Simulation summary

formula  space group  theory  volume [Å^3/atom]  measured
Cd4Se3S  P-43m  LDA  26.7  -
3R-Nb2CS2  -  PBE+D3(BJ)  15.2  volume = 15.76 Å³/atom (diffraction)
rhombohedral lanthanum aluminate  R-3c  PBEsol  11.0  volume = 10.85 Å³/atom (diffraction)
RbAu4In2  I4/mcm  PBEsol  23.0  volume = 23.06 Å³/atom (293 K, diffraction)
HfNbW2C3  R3m  PET-OMat-S (machine-learned potential)  12.4  -
gamma-copper(I) iodide  -  PBEsol  26.2  volume = 27.74 Å³/atom (diffraction)
AlB5As6  Pm  PET-OMat-S (machine-learned potential)  15.5  -
AlGaP2  P-4m2  PBE  20.9  -
CuGaW2O8  C2/c  r²SCAN  10.8  -
LiIn2Ag  P4/mmm  PET-OMat-S (machine-learned potential)  20.4  -
orthorhombic calcium fluoride  -  PBEsol  12.2  CaF2 (Fm-3m): volume = 13.59 Å³/atom (diffraction)
Pd2GeSi  Pmn21  PET-OMAD-S (machine-learned potential)  15.2  -